First-principles data

Compound  Symmetry  System  lab value  Functional  Remark  Result
KNaAg4S3  Cm  -  -  PET-OMAD-S (machine-learned potential)  -  volume 20.9 Å³/atom
TiVO4  Cmmm  (010) surface plane, 6.6 Å slab  -  GGA-PBE  -  ionization energy 5.24 eV
AgPb  Pm-3m  (110) surface plane, 15.5 Å slab  -  DFT-LDA  -  work function 4.30 eV
TaTiNb2O8  Pmmm  -  -  HSE  -  net moment 0.11 μB/atom
PbSiCS  R3m  -  -  r²SCAN  doubtful: it includes the strain energy of another functional's geometry  energy of formation 0.36 eV/atom
hexagonal perovskite RbNiCl3  -  Ni_i[0] center, vs. pure elements, 30 atoms/cell  -  GGA-PBE  -  defect formation energy 1.77 eV
TaC  P3m1  neutral Ta vacancy (site 1 of 5), 30-atom cell  -  LAK  -  density of states within about 0.4 eV of the Fermi level 0.358 states/eV per atom
LaSbTe  P4/nmm  (100) surface plane, 11.1 Å slab  -  MACE-MPA-0 (machine-learned potential)  -  surface energy 0.76 J/m2
Ta3Fe  Fm-3m  vanadium-on-Ta substitution (next to 4 Fe and 4 Ta), site fraction 1/24  -  GGA-PBE  doubtful: it includes the strain energy of another functional's geometry  substitution energy 0.18 eV
CdZnSe2  P3m1  -  CdZnSe2 (alloy, F-43m): band gap = 2.1 eV (experimental value quoted from Adachi's 2009 compilation)  HSE06@PBE  -  calculated smallest direct gap 1.559 eV
Rh2Ni3Al10  P4/mmm  V_Al[0] center (next to 6 Al and 4 Ni), 30-atom supercell  -  PW91  -  density of states within about 0.4 eV of the Fermi level 0.412 states/eV per atom
Li4SSe  R-3m  (11-20) surface plane, 8.3 Å slab  -  DFT-LDA  doubtful: it includes the strain energy of another functional's geometry  surface energy 0.56 J/m2
In4As3P  P-43m  -  -  MACE-MPA-0 (machine-learned potential)  -  bulk modulus 57 GPa
ZrTiSi2O8  P-4m2  -  -  GGA-PBEsol  -  volume 22.0 Å³/atom
RuCoIrNiSi8  P2/m  -  -  r²SCAN  -  density 6.351 g/cm³; mean distance to the nearest neighbour 2.319 Å; lattice constant a 6.683 Å; lattice constant b 3.839 Å; lattice constant c 6.855 Å; β of the conventional cell 109.1 °
Nb2CN  R-3m  (10-10) surface plane, 5.4 Å slab  -  GGA-PBE  -  work function 4.29 eV
bridgmanite (MgSiO3)  Pnma  neutral O vacancy (3-fold site), 40-atom cell, from the pure elements  -  GGA-PBEsol  -  defect formation energy 6.53 eV
YSc2In2N5  I4mm  -  -  MACE-MPA-0 (machine-learned potential)  -  shear modulus (Hill average) 103.3 GPa; Young's modulus (Hill average) 254.7 GPa; elastic constant C11 346.4 GPa; elastic constant C12 71.60 GPa; elastic constant C13 100.4 GPa; elastic constant C33 215.0 GPa
SiC  Cm  Ga_Si center (site 6 of 6), site fraction 1/12  -  GGA-PBEsol  -  lattice constant a 16.13 Å; lattice constant b 3.085 Å; lattice constant c 5.489 Å; mean distance from the doped site to its 3 nearest neighbours 1.972 Å; change in volume per atom 1.036 %
Fe5Co2  C2/m  (110) surface plane, 11.5 Å slab  -  GGA-PBEsol  -  net moment 2.36 μB/atom
In3PSbAs  Pmm2  -  -  HSE06+D4  doubtful: it includes the strain energy of another functional's geometry  energy of mixing from In3PAs2 and In3PSb2 in the Pmm2 structure 3.052 meV/atom
AgAu  R-3m  In substituting for Ag, 1 in 16  -  optB88-vdW  doubtful: it includes the strain energy of another functional's geometry  substitution energy -0.09 eV
β-LiGaO2  -  (100) surface plane, 13.5 Å slab  -  PW91  -  ionization energy 5.74 eV
α-TiO  C2/m  -  volume = 10.80 Å³/atom (diffraction)  GGA-PBEsol  -  volume 10.4 Å³/atom
In4GaP5  R3m  (11-20) surface plane, 8.2 Å slab  -  GGA-PBEsol  -  surface energy 0.67 J/m2
VNbS4  Cmmm  (010) surface, 12.4 Å film  -  PET-OMat-S (machine-learned potential)  -  surface energy 0.17 J/m2
MgZn2As2P4  P-42m  -  -  r²SCAN  -  volume 21.0 Å³/atom
InBi  P4/nmm  (100) surface, 14.9 Å film  -  WC  -  work function 4.12 eV
β-MnB  -  (001) surface plane, 6.1 Å slab  -  DFT-LDA  -  density of states within about 0.2 eV of the Fermi level 0.749 states/eV per atom; spin polarisation near the Fermi level 24.02 %; largest spin moment on one atom 2.712 μB
chalcopyrite AgGaSe2  -  -  formation enthalpy = -239.4 kJ/mol (298 K, EMF)  DFT-LDA  doubtful: it includes the strain energy of another functional's geometry  energy of formation -0.39 eV/atom
ZrTiO4  Pmma  (100) surface plane, 9.7 Å slab  bulk ZrTiO4 (alloy, Pbcn): band gap = 3.65 eV (diffuse reflectance at room temperature)  r²SCAN+rVV10  -  calculated smallest direct gap 3.099 eV
K2RbCl3  I4/mmm  S substituting for Cl (next to 2 K and 4 Rb), 1 in 15  -  GGA-PBEsol  -  net spin moment of the cell 1 μB